## SiCl3 (R-3), +2.25% [1-100]/[11-20] shear strain
HSE06+D3 results
remark: doubtful
effective mass of electrons: 1.61 m_0

## sodium tantalum oxide (NaTaO3) (Pm-3m), at the lattice parameters of NaUO3
HISS results
calculated E_gap: 3.67 eV
experiment: NaTaO3 (perovskite): band gap = 4.0 eV (undoped photocatalyst)

## Cu5Ag (R32)
PET-OMat-S (machine-learned potential) results
volume: 12.9 Å³/atom

## Al4GaN2As3 (I-4m2), external pressure of 12 GPa
PET-OMat-S (machine-learned potential) results
volume: 15.6 Å³/atom

## TlPdSe (C2/m)
optB86b-vdW results
remark: doubtful: it includes the strain energy of another functional's geometry
formation energy: -0.30 eV atom⁻¹

## AlCd2Cu5 (I4/mmm)
vdW-DF3-opt2 results
formation energy: -0.05 eV atom⁻¹

## AuLi2 (Immm)
PBEsol results
bulk modulus B0: 51 GPa

## ordered RhPdSb0.5As0.5 (P4mm), uniaxially strained by +2% along [110], zero transverse strain
HSE06 results
calculated E_gap: 0.00 eV

## Ni4HfScSi2 (Amm2)
LDA results
remark: doubtful: it includes the strain energy of another functional's geometry
formation energy: -0.79 eV atom⁻¹

## Ti5Se4 (I4/m), external pressure of 7.5 GPa
r²SCAN results
volume strain εV: -6.832 %

## WZrCaO6 (P312)
PBEsol results
formation energy: -2.91 eV atom⁻¹

## LiRb2NF6 (Fm-3m)
rVV10 results
volume: 13.1 Å³/atom

## SnRb2Br2I2 (I4/mmm)
AM05 results
effective mass of electrons: 0.18 m_0

## CdAg2STe (P3m1)
BEEF-vdW results
remark: without LO-TO splitting
maximum zone-center phonon frequency (no LO-TO splitting): 247 cm⁻¹

## C10H24Cu2N4O8 (P-1), at 2 GPa
rVV10 results
remark: not the ground state; doubtful
volume: 7.8 Å³/atom
experiment: C10H24Cu2N4O8 (P-1) at ambient pressure: volume = 8.57 Å³/atom (123 K, diffraction)

## SnCd3S2Se2 (Pmm2)
PBEsol results
volume: 21.8 Å³/atom

## Ni4Co3Fe8Mn (P4mm)
HSE06 results
net magnetization: 2.20 μB/atom

## BaCsP (F-43m)
PBEsol results
effective mass of electrons: 0.26 m_0

## Cd2GaFe3 (P4/mmm)
HSE06 results
calculated E_gap: 0.00 eV

## ordered PbGe0.75Sn0.25 (Cmm2), biaxially strained by +3% in the (100) plane, cell otherwise fixed
PBEsol results
remark: doubtful
E_strain: 15.02 meV atom⁻¹

## Au2Ag2Ga (P4/mbm), -3% uniaxial strain along [110]
TASK results
density of states within about 0.2 eV of the Fermi energy: 0.276 states/eV per atom

## Al4Ti8CN3 (P-3m1), uniaxially strained by -3% along [1-100]
PET-MAD-S 1.6 (machine-learned potential) results
volume: 13.1 Å³/atom

## AgCuPd6Ca8 (Fmm2)
r²SCAN results
longest Cu–X distance (X = first-shell neighbor): 2.559 angstrom

## TlCs2Cl5 (I4mm), uniaxially strained by +1.5% along [110], zero transverse strain
r²SCAN results
hole conductivity effective mass (directional harmonic mean): 2.342 m_0
E_strain: 0.103 meV atom⁻¹
uniaxial stress (tension positive): 0.220 GPa